CaGeN (space group P4/nmm), +3% uniaxial strain along [001], other dimensions held by MACE-MPA-0 (machine-learned potential) => softest optical mode frequency at q = 0 (negative if unstable) 109.5 cm-1
tetragonal VPt$_5$ (space group P4/mmm) by DFT-HSE06 => density of states N(E) averaged over approximately E$_F$ ± 0.2 eV 0.823 states/eV per atom
tetragonal GdVO$_4$ (gadolinium vanadate) (space group P4/nbm), -1% uniaxial strain along [110] by DFT-r2SCAN (remark: without LO-TO splitting) => ω$_{max}$(Γ) 819 cm-1 [expt.: unstrained GdVO4 (I41/a): highest zone-centre phonon 830 cm⁻¹ (Raman)]
tetragonal Li$_2$ZnGeTe$_4$ (space group I-42m) by DFT-PBEsol (remark: without LO-TO splitting) => ω$_{max}$(Γ) 351 cm-1